Computed values

Compound & Symmetry & Functional & Remark & Result & observed \\
\hline
orthorhombic InS & Pnnm & r2SCAN+D3(BJ) & - & unit cell dimension b 10.70 Å; cell length c 3.953 Å; D_calc 5.126 g/cc; mean nearest-neighbor separation 2.519 Å; shortest interatomic distance involving In 2.519 Å & a = 4.443, b = 10.642, c = 3.94 Å (diffraction, on the paper's own axes), density = 5.18 g/cm³ \\
Cu5Au & C2/m & PBEsol & doubtful & unit cell dimension b 7.831 Å & - \\